optB86b-vdW gives rhombohedral Ca₂BrF₂ (R3̄m, No. 166) a calculated bandgap of 0.29 eV. HSE06 gives orthorhombic Li₂TeCl₆ (Pnnm, No. 58) a calculated bandgap of 3.36 eV. r2SCAN predicts that cubic Hf₃ScBN₃ (Pm3̄m, No. 221) has a calculated bandgap of 0.00 eV. r²SCAN+rVV10 gives Li2La2Ge2I3 (P-3m1) a calculated bandgap of 0.00 eV. HSE06 gives monoclinic VNaO₃ (Cm, No. 8) a calculated bandgap of 2.23 eV. Measurements on VNaO3 (C2/c) find a band gap of 3.1 eV (powder, 295 K, diffuse reflectance). GW (G₀W₀@r²SCAN) gives CsPdTlAs2 (Cmcm) (start: r²SCAN) a calculated bandgap of 0.97 eV. HSE06 predicts that PbPoF6 (R-3) has a calculated bandgap of 4.73 eV. r2SCAN gives rhombohedral KICl₂ (R3̄m, No. 166) a calculated bandgap of 2.32 eV. HSE06 predicts that monoclinic Ti₂Nd₂O₇ (P2₁/c, No. 14) (remark: 4f levels left out) has a calculated bandgap of 4.62 eV. DD-RSH-CAM with spin-orbit coupling gives cubic SrGeO₃ a calculated bandgap of 3.32 eV. As measured, it has a band gap of 2.8 eV (cubic perovskite). r2SCAN gives cubic GaNiV (F4̄3m, No. 216) a calculated bandgap of 0.60 eV. HSE06 gives tetragonal SnHgTl₂S₄ (I4̄2m, No. 121) a calculated bandgap of 1.64 eV. HSE06 predicts that tetragonal InHg₂LiTe₄ (I4̄2m, No. 121) has a calculated bandgap of 1.21 eV. HSE06 gives cubic perovskite CaCsF₃ (Pm3̄m, No. 221) a calculated bandgap of 9.12 eV. r2SCAN predicts that cubic In₂IrLi (Fm3̄m, No. 225) has a calculated bandgap of 0.00 eV. r2SCAN gives cubic BiNaF₆ (Fm3̄m, No. 225) a calculated bandgap of 3.81 eV.